Sm2MoO6 [C2/c] by hybrid DFT (HSE06) -> energy of formation -2.98 eV per atom
SrMnO3 [Pm-3m] by DFT (r2SCAN) -> energy of formation -2.59 eV per atom
Tm4ZrN5 [C2/m] by DFT (r2SCAN) -> energy of formation -2.12 eV per atom
rhombohedral As2Pb3 [R-3m, rhombohedral] by DFT (r2SCAN) -> energy of formation -0.11 eV per atom
orthorhombic AsSmTe [Pnma, orthorhombic] by r²SCAN+rVV10 -> energy of formation -1.44 eV per atom
tetragonal HgK2SiTe4 [I-42m, tetragonal] by DFT (r2SCAN) -> energy of formation -0.66 eV per atom
CuBeGaSe3 [Cm] by DFT (r2SCAN) -> energy of formation -0.67 eV per atom
PtTe2 [P-3m1], no spin by DFT (r2SCAN) -> energy of formation -0.43 eV per atom [experiment: PtTe2 (P-3m1): formation enthalpy -81 kJ/mol (powder, 298.15 K, calorimetry)]
hexagonal AlC2HfTa2 [P63/mmc, hexagonal] by DFT (r2SCAN) -> energy of formation -0.77 eV per atom
AgGaSnSe4 [I-4] by r²SCAN+rVV10 -> energy of formation -0.47 eV per atom
tetragonal Au4Ba3La [P4/mmm, tetragonal] by DFT (r2SCAN) -> energy of formation -0.78 eV per atom
L10 GaMn [P4/mmm, tetragonal] by vdW-DF-cx -> energy of formation -0.14 eV per atom
orthorhombic dinickel boride (Ni2B) [Pnma, orthorhombic] by DFT (r2SCAN) -> energy of formation -0.26 eV per atom [experiment: Ni2B (tetragonal, I4/mcm): formation enthalpy -63.8 kJ/mol, or -0.22 eV/atom (298 K)]
hexagonal C3SiZr4 [P63/mmc, hexagonal] by DFT (r2SCAN) -> energy of formation -0.94 eV per atom
Zn3In2O6 [R3m] by DFT (r2SCAN) -> energy of formation -1.65 eV per atom
Pt3Ga7 [Im-3m] by DFT (r2SCAN) -> energy of formation -0.56 eV per atom
TlTbZnTe3 [Cmcm] by r²SCANh -> energy of formation -1.05 eV per atom
tetragonal Au2BaS2 [I41/amd, tetragonal] by hybrid DFT (HSE06) -> energy of formation -1.07 eV per atom
GeSi7 [R3m] by hybrid DFT (HSE06) -> energy of formation 0.01 eV per atom
monoclinic CdMgRh [P21/c, monoclinic] by DFT (r2SCAN) -> energy of formation -0.26 eV per atom
hexagonal BFe6Si2 [P-62m, hexagonal] by DFT (r2SCAN) -> energy of formation -0.27 eV per atom
hexagonal Ca3O4Zn [P63mc, hexagonal] by DFT (r2SCAN) -> energy of formation -2.69 eV per atom
Cu2MgSiO5 [C2/m] by r²SCAN+U -> energy of formation -2.09 eV per atom
monoclinic AlSe3Y [Pm, monoclinic] by DFT (r2SCAN) -> energy of formation -1.59 eV per atom